DFT results

MgMnSSe in Pmm2 by PBE (remark: not the ground state) → V/N 24 Å³/atom
thiogallate-type CdAl₂S₄, +2.4% equibiaxial strain in (110) by PET-MAD-S 1.6 (machine-learned potential) → V/N 23 Å³/atom; vs expt.: unstrained CdAl2S4 (I-4): volume 22.82 Å³/atom (diffraction)
BaZn₂PAs in P3m1, #156 by PBEsol → V/N 22 Å³/atom
L10 AuAg by PBEsol → V/N 17 Å³/atom